Computed values

Q: What does r²SCAN give for ordered Al0.75In0.25N (Cm) (uniaxial strain ∥ [010]: +1.5%)?
A: The calculated bandgap energy is 2.83 eV.

Q: What does GGA-PBEsol give for Ga4SiO8 (C2/m) (1.5 GPa)?
A: The mean atomic volume is 10.5 Å3/atom.

Task: estimate the PW91 result for Mg2Zn4SSe5 (P3m1) (-0.8% biaxial strain in the (0001) plane).
Answer: mean atomic volume 23.8 Å3/atom

Task: estimate the GGA-PBEsol result for K2HgBiF6 (Fm-3m) (on the lattice of Rb2HgBiF6).
Answer: calculated bandgap energy 0.00 eV

Q: What does GGA-PBEsol give for ScGaAl2O6 (R3) (under biaxial strain of +1.5% in the (0001) plane)?
A: The elastic strain energy is 5.870 meV atom⁻¹ and the mean biaxial stress (tension positive) is 6.430 GPa.

Task: estimate the GGA-PBEsol result for Pt3In2 (P6_3/mmc) (uniaxial strain ∥ [0001]: -0.75%).
Answer: elastic strain energy 0.674 meV atom⁻¹ and σ (uniaxial, tension positive) -1.541 GPa

Task: estimate the rev-vdW-DF2 result for CrSBr (Pmmn) (remark: doubtful: the gap is so narrow that the bands may be inverted).
Answer: me* 0.40 m_e

Task: estimate the PBE+D3(BJ) result for MgSnO2 (P4mm).
Answer: mean atomic volume 17.1 Å3/atom

Task: estimate the LDA result for Sb3AsSe3 (R3m) (uniaxial strain ∥ [1-100]: +1.2%) (remark: doubtful).
Answer: me* 0.95 m_e

Task: estimate the r²SCAN result for MoN (P6_3/mmc) (under biaxial strain of -2.4% in the (0001) plane).
Answer: cell length a 2.777 Å, c-axis lattice parameter 11.55 Å, density ρ 9.466 g/cm3, mean NN distance 2.138 Å, shortest center-to-vertex distance in the Mo coordination polyhedron 2.118 Å and d_max from Mo to its first coordination shell 2.198 Å
Experiment gives unstrained MoN (hexagonal) a density of 9.2 g/cm³ (298 K).

Task: estimate the AM05 result for KTlCr2F6 (Fm-3m).
Answer: mean atomic volume 14.4 Å3/atom

Q: What does r²SCAN give for ordered AlP0.5As0.5 (R3m) (under biaxial strain of -2.4% in the (0001) plane)?
A: The mean atomic volume is 21.0 Å3/atom.

Q: What does GGA-PBE give for KAuO2 (Cmcm) (uniaxial strain ∥ [001]: +2%)?
A: The mean atomic volume is 20.8 Å3/atom.
Experiment gives unstrained KAuO2 (Pmmm) a volume of 15.75 Å³/atom (diffraction).

Task: estimate the HSE result for WMoSeTe2S (P3m1).
Answer: calculated minimum direct energy gap 1.234 eV

Task: estimate the PET-OMat-S (machine-learned potential) result for Ge7Si5 (P3m1).
Answer: Hill-averaged shear modulus GH 51.25 GPa, Hill-averaged Young's modulus 123.3 GPa, C11 145.4 GPa, C12 35.71 GPa, C13 26.92 GPa and C33 153.1 GPa

Task: estimate the GGA-PBE result for Nb3Ga2 (P4/mbm).
Answer: E_form -0.36 eV atom⁻¹